Computed values

As measured, Si3N4 (P31c) has an optical gap of 5.6 eV (powder, diffuse reflectance edge). We ran HSE06+D3(BJ) on alpha-silicon nitride [P31c] and found that its calculated max. energy gap near EF is 6.180 eV and its calculated energy gap between occupied and unoccupied states is 6.180 eV. We ran r2SCAN on neutral carbon in an interstitial position in ThAl3 [P63/mmc] (24-atom supercell) and found that its average DOS within approximately ±0.4 eV of the Fermi level is 0.430 states/eV per atom. When Pb2SSe [R-3m] is calculated with PBE, the formation energy is -0.55 eV/atom. We ran PBEsol on cadmium substituting for sodium in sodium yttrium sulfide [R-3m] (x_Cd = 25%) (remark: doubtful) and found that its total spin magnetic moment of the cell is 0.186 Bohr magnetons and its largest local magnetic moment (spin contribution) is 0.034 Bohr magnetons. When gallium substituting for tin (site 4 of 4) in Sn2S3Se [P3m1] (1-in-12 replacement) is calculated with PBE+D3(BJ), the lattice parameter along the a axis is 3.706 Å, the lattice parameter c is 22.83 Å, the average bond length at the dopant site (6 nearest neighbors) is 2.501 Å and the ΔV_atom/V_atom is -2.929 %. When the (110) surface of LiI [Fm-3m] (10.5 Å film) is calculated with PBEsol, the surface energy σ is 0.24 J/m². We ran PBE+D4 on a (110)-oriented surface of rocksalt lutetium monoselenide [Fm-3m] (8.0 Å slab) and found that its E_vac − EF is 3.34 eV. We ran HSE06 on a (11-20)-oriented surface of MgCdS2 [P3m1] (4.1 Å slab) and found that its electron affinity is 3.22 eV.